In2Al8P5Sb5 [Cm], +4.5% strain along the [010] axis, no transverse cell relaxation by mBJ => hole effective mass (harmonic mean over directions) 0.397 m₀
WMoS2Te2 [Cm], +1.5% biaxial strain parallel to (100), zero out-of-plane strain by r2SCAN+D3(BJ) => hole effective mass (harmonic mean over directions) 1.174 m₀, energy difference ΔE with respect to the unstrained lattice 5.780 meV per atom, average in-plane stress (tensile positive) 2.835 GPa
alpha-CsPbBr3, at a pressure of 0.5 GPa by LDA => hole effective mass (harmonic mean over directions) 0.154 m₀ [measured: CsPbBr3 (Pnma) at ambient pressure: hole mass 0.26 m_e (angle-resolved photoelectron spectroscopy)]
Al4PSb2As [Pm] by PBE => hole effective mass (harmonic mean over directions) 0.333 m₀
GeSi5 [P3m1], -1% [0001] uniaxial strain by GFN1-xTB (tight binding) => hole effective mass (harmonic mean over directions) 0.291 m₀, energy difference ΔE with respect to the unstrained lattice 0.970 meV per atom, uniaxial stress (tension positive) -1.383 GPa
SiGeP2O [P2_1], (010) in-plane biaxial strain of +1% by r2SCAN => hole effective mass (harmonic mean over directions) 0.825 m₀, energy difference ΔE with respect to the unstrained lattice 1.239 meV per atom, average in-plane stress (tensile positive) 1.182 GPa
rock-salt RbBr [Fm-3m], +3% biaxial strain in the (110) plane, other dimensions held by LDA => hole effective mass (harmonic mean over directions) 1.312 m₀, energy difference ΔE with respect to the unstrained lattice 8.086 meV per atom, average in-plane stress (tensile positive) 1.050 GPa
CsLuC2O6 [C2/c], -1% [100] uniaxial strain by r2SCAN+D4 (remark: doubtful) => hole effective mass (harmonic mean over directions) 2.941 m₀
elpasolite K2NaYF6 by PBE (remark: doubtful) => hole effective mass (harmonic mean over directions) 4.500 m₀
TlInTe5 [C2] by PW91 (remark: doubtful: the gap is so narrow that the bands may be inverted) => hole effective mass (harmonic mean over directions) 0.190 m₀
Pb2ZrSnSe6 [Cm], +2.25% shear, axes [100] and [010] by r2SCAN => hole effective mass (harmonic mean over directions) 1.130 m₀, energy difference ΔE with respect to the unstrained lattice 0.576 meV per atom, shear stress 0.239 GPa
LaScS3 [Pnma] by PBEsol => hole effective mass (harmonic mean over directions) 0.417 m₀
NaBiS2 [R-3m] by PBEsol (remark: doubtful) => hole effective mass (harmonic mean over directions) 0.807 m₀
LiInHf2O6 [Pmm2] by PBEsol (remark: doubtful) => hole effective mass (harmonic mean over directions) 3.711 m₀
Rb2LiSbI6 [Fm-3m] by LDA (remark: doubtful) => hole effective mass (harmonic mean over directions) 0.751 m₀
GeSiO4 [P2_1], +1.6% biaxial strain parallel to (001), zero out-of-plane strain by PBEsol (remark: doubtful) => hole effective mass (harmonic mean over directions) 2.801 m₀
cubic BaTiO3 [Pm-3m], (001) in-plane biaxial strain of -0.8% by PBEsol (remark: doubtful) => hole effective mass (harmonic mean over directions) 1.143 m₀
Ga2ScBN4 [Pm] by vdW-DF (remark: doubtful) => hole effective mass (harmonic mean over directions) 0.833 m₀
Ga2AlP3 [I-4m2] by PBEsol => hole effective mass (harmonic mean over directions) 0.250 m₀, G_Hill 50.30 GPa, Hill-averaged Young's modulus 126.2 GPa, elastic constant C11 162.2 GPa, elastic constant C12 32.52 GPa
BaPbCu4O4 [I-4m2] by PBEsol (remark: doubtful) => hole effective mass (harmonic mean over directions) 2.156 m₀
GaNO4 [I-4] by mBJ (remark: doubtful) => hole effective mass (harmonic mean over directions) 3.760 m₀
AuSbSSe [R3m], at a pressure of 4 GPa by LAK => hole effective mass (harmonic mean over directions) 0.513 m₀
PbSiP2 [P3m1] by PBEsol (remark: doubtful: the gap is so narrow that the bands may be inverted) => hole effective mass (harmonic mean over directions) 0.438 m₀
MgCdZn2O4 [P3m1] by LDA => hole effective mass (harmonic mean over directions) 0.377 m₀